compound & symmetry & case & functional & result & experiment \\
\hline
AgZn2InSe4 & I-42m & -4.5% biaxial strain in the (001) plane & HSE06 & lattice constant a 5.633 Å; unit-cell parameter c 12.41 Å; calculated density 5.646 g/cc; average nearest-neighbor distance 2.491 Å; shortest center-to-vertex distance in the Ag coordination polyhedron 2.607 Å; d_max from Ag to its first coordination shell 2.607 Å & - \\
Al5PAsSb3 & No. 44 & - & r2SCAN & lattice constant a 4.202 Å; cell length b 4.203 Å; unit-cell parameter c 29.58 Å; calculated density 3.853 g/cc; average nearest-neighbor distance 2.553 Å & - \\
Ga2SSe2 & No. 44 & -1% biaxial strain in the (001) plane & r2SCAN & lattice constant a 3.796 Å; cell length b 11.28 Å; unit-cell parameter c 5.601 Å; calculated density 4.563 g/cc; average nearest-neighbor distance 2.301 Å; shortest center-to-vertex distance in the S coordination polyhedron 2.211 Å & - \\
IrCoZnGa & No. 216 & - & r2SCAN & lattice constant a 5.875 Å; calculated density 12.65 g/cc; average nearest-neighbor distance 2.544 Å & - \\
CsRbK2BeAs2 & No. 160 & - & r2SCAN & lattice constant a 5.782 Å; unit-cell parameter c 27.58 Å; calculated density 2.841 g/cc; average nearest-neighbor distance 2.916 Å & - \\
Ba2SrHf2O7 & No. 139 & - & HSE06 & lattice constant a 4.146 Å; unit-cell parameter c 21.65 Å; calculated density 7.419 g/cc; average nearest-neighbor distance 2.239 Å & - \\
LaInO & No. 129 & - & r2SCAN & lattice constant a 4.093 Å; unit-cell parameter c 8.572 Å; calculated density 6.238 g/cc; average nearest-neighbor distance 2.636 Å & - \\
Pb4S2SeTe & No. 12 & - & r2SCAN & lattice constant a 14.45 Å; cell length b 4.360 Å; unit-cell parameter c 7.542 Å; calculated density 7.801 g/cc; average nearest-neighbor distance 3.042 Å; lattice parameter β (conventional cell) 99.93 ° & - \\
LaSc2In3 & No. 123 & - & r2SCAN & lattice constant a 3.652 Å; unit-cell parameter c 11.26 Å; calculated density 6.340 g/cc; average nearest-neighbor distance 3.142 Å; average bond length from In to its 13 closest atoms 3.346 Å & - \\
Cu3Zn & No. 139 & - & r2SCAN & lattice constant a 3.633 Å; unit-cell parameter c 7.218 Å; calculated density 8.924 g/cc; average nearest-neighbor distance 2.561 Å & - \\
Au2HgSiS3Te & No. 8 & - & r2SCAN & lattice constant a 9.116 Å; cell length b 7.723 Å; unit-cell parameter c 7.179 Å; calculated density 6.925 g/cc; average nearest-neighbor distance 2.305 Å; lattice parameter β (conventional cell) 126.6 ° & - \\
WF5 & C2/c & -1.2% biaxial strain in the (001) plane & r²SCAN+rVV10 & lattice constant a 9.244 Å; cell length b 4.866 Å; unit-cell parameter c 7.537 Å; calculated density 5.989 g/cc; average nearest-neighbor distance 1.878 Å; shortest center-to-vertex distance in the W coordination polyhedron 1.857 Å & - \\
In4GaP3Sb2 & R3m & +1.6% biaxial strain in the (11-20) plane & r2SCAN & lattice constant a 4.333 Å; unit-cell parameter c 53.95 Å; calculated density 4.982 g/cc; average nearest-neighbor distance 2.607 Å; shortest center-to-vertex distance in the Sb coordination polyhedron 2.680 Å; d_max from Sb to its first coordination shell 2.856 Å & - \\
Sc2S3 & No. 148 & - & r2SCAN & lattice constant a 6.424 Å; unit-cell parameter c 18.26 Å; calculated density 2.842 g/cc; average nearest-neighbor distance 2.549 Å; shortest center-to-vertex distance in the S coordination polyhedron 2.541 Å; d_max from S to its first coordination shell 2.641 Å & Sc2S3 (Fddd): density = 2.91 g/cm³ \\
CaLaNiCu & No. 38 & -3% uniaxial strain along [001] & r2SCAN & lattice constant a 4.183 Å; cell length b 4.045 Å; unit-cell parameter c 10.86 Å; calculated density 5.442 g/cc; average nearest-neighbor distance 2.761 Å; shortest center-to-vertex distance in the Ni coordination polyhedron 2.522 Å & - \\
AuCuSb2 & No. 38 & - & r2SCAN & lattice constant a 4.617 Å; cell length b 4.964 Å; unit-cell parameter c 8.101 Å; calculated density 9.016 g/cc; average nearest-neighbor distance 2.696 Å & - \\
RuNiCuAl2 & No. 107 & +1.2% uniaxial strain along [110] & r2SCAN & lattice constant a 2.978 Å; unit-cell parameter c 14.06 Å; calculated density 7.385 g/cc; average nearest-neighbor distance 2.507 Å; shortest center-to-vertex distance in the Ni coordination polyhedron 2.488 Å; d_max from Ni to its first coordination shell 2.978 Å & - \\
Cu2HgSnS4 & No. 121 & -1.5% biaxial strain in the (001) plane & r2SCAN & lattice constant a 5.504 Å; unit-cell parameter c 11.15 Å; calculated density 5.650 g/cc; average nearest-neighbor distance 2.348 Å; shortest center-to-vertex distance in the S coordination polyhedron 2.297 Å; d_max from S to its first coordination shell 2.559 Å & unstrained Cu2HgSnS4 (I-42m): a = 5.58, c = 10.86 Å (single crystal, 296 K, single-crystal XRD); unstrained Cu2HgSnS4 (tetragonal, I-42m): density = 5.56 g/cm³ (directly measured, not X-ray) \\
BiTaO4 & No. 36 & - & r2SCAN & lattice constant a 3.923 Å; cell length b 15.15 Å; unit-cell parameter c 5.614 Å; calculated density 9.040 g/cc; average nearest-neighbor distance 2.015 Å & BiTaO4 (phase not stated): density = 9.149 g/cm³ (from XRD lattice parameters) \\
Ga3AlAs2Sb2 & No. 156 & - & r2SCAN & lattice constant a 4.164 Å; unit-cell parameter c 13.73 Å; calculated density 5.070 g/cc; average nearest-neighbor distance 2.525 Å & - \\
Mo3Ir & No. 223 & at 2.5 GPa & r2SCAN & lattice constant a 4.953 Å; calculated density 13.12 g/cc; average nearest-neighbor distance 2.550 Å; shortest center-to-vertex distance in the Ir coordination polyhedron 2.769 Å; d_max from Ir to its first coordination shell 2.769 Å; relative volume variation -0.820 % & Mo3Ir (A15, Pm-3n) at ambient pressure: a = 4.959 Å \\
Zr2N2Se & No. 194 & at 12 GPa & HSE06 & lattice constant a 3.568 Å; unit-cell parameter c 12.88 Å; calculated density 6.772 g/cc; average nearest-neighbor distance 2.247 Å; shortest center-to-vertex distance in the Se coordination polyhedron 2.825 Å; d_max from Se to its first coordination shell 3.131 Å & Zr2N2Se (P63/mmc) at ambient pressure: a = 3.64, c = 13.164 Å \\
Ta3NbV2N6 & No. 174 & - & r2SCAN & lattice constant a 5.107 Å; unit-cell parameter c 5.671 Å; calculated density 10.65 g/cc; average nearest-neighbor distance 2.048 Å & - \\
Ga3AlN4 & No. 156 & - & r2SCAN & lattice constant a 3.167 Å; unit-cell parameter c 10.29 Å; calculated density 5.426 g/cc; average nearest-neighbor distance 1.925 Å; shortest center-to-vertex distance in the Al coordination polyhedron 1.890 Å; d_max from Al to its first coordination shell 1.915 Å & - \\